1. LaCuOSe in P4/nmm: optB86b-vdW calculated smallest valence-to-conduction band separation at the same k-point 1.54 eV; vs expt.: band gap = 2.8 eV (ZrCuSiAs type)
2. La3CuO2S3 in Pnma: r2SCANh calculated smallest valence-to-conduction band separation at the same k-point 1.83 eV
3. ErPdSb in F-43m: PBE0 (remark: 4f levels left out) calculated smallest valence-to-conduction band separation at the same k-point 1.82 eV
4. barium tantalum selenide Ba3Ta2Se9 in P21/c, lattice parameters and atomic positions from r2SCAN+rVV10: G0W0 from r2SCAN, plus r2SCAN's shift by spin-orbit coupling calculated smallest valence-to-conduction band separation at the same k-point 2.26 eV; vs expt.: band gap = 1.6 eV (monoclinic Ba3TM2Se9 type, powder, 298 K, UV-vis diffuse reflectance)
5. tin thiohypodiphosphate in Pc, at the r2SCAN geometry: QSGW with the vertex calculated smallest valence-to-conduction band separation at the same k-point 3.50 eV
6. tetragonal barium carbide: hybrid DFT (HSE06) calculated smallest valence-to-conduction band separation at the same k-point 3.48 eV
7. sodium boride NaB15 in Imma, at the r2SCAN geometry: mBJ calculated smallest valence-to-conduction band separation at the same k-point 0.40 eV
8. Li2WO3(TeO3) in P21/c, at the r2SCAN geometry: B3LYP calculated smallest valence-to-conduction band separation at the same k-point 5.30 eV